revTPSS run on L21 AlHfPd2 finished: V/N = 16.1 Å³/atom
DFT (PBE) run on zirconium trisulfide (P2_1/m, #11) (remark: without LO-TO splitting) finished: highest phonon wavenumber at q = 0 (without LO–TO splitting) = 519 cm⁻¹; vs experiment: highest zone-centre phonon = 530 cm⁻¹ (Raman)
PBE0 run on AlB2-type CrB2 (P6/mmm) finished: Debye temperature = 1060 K; vs experiment: Debye temperature = 690 K (calorimetric, low temperature, acoustic modes only convention, low-temperature heat capacity)
MS2 run on Ruddlesden-Popper Zr2Ba3S7 (P4_2/mnm, #136) finished: unit-cell edge length a = 7.121 angstrom, length of lattice vector c = 25.337 angstrom; vs experiment: a = 7.056, c = 25.371 Å (153 K, diffraction)
AM05 run on PdErSb (F-43m, #216) finished: shear modulus (isotropic average) = 51.1 GPa, isotropic Young's modulus = 132 GPa, isotropic Poisson ratio ν = 0.287, stiffness matrix element C11 = 164 GPa, stiffness matrix element C12 = 72.2 GPa, stiffness matrix element C13 = 72.2 GPa; vs experiment: Young's modulus = 123 GPa (half-Heusler, polycrystal, PEM)
HSE06 hybrid DFT run on AlV4S8 (F-43m) finished: formation energy from the elements = -1.28 eV/atom
PBE+D3 run on In3La (Pm-3m, #221) finished: formation energy from the elements = -0.52 eV/atom; vs experiment: formation enthalpy = -209 kJ/mol, or -0.542 eV/atom (AuCu3 type, 298 K, calorimetry)
HSE06 hybrid DFT run on iron(II) bromide (P-3m1, #164) finished: V/N = 29.4 Å³/atom; vs experiment: volume = 25.63 Å³/atom (293 K, diffraction)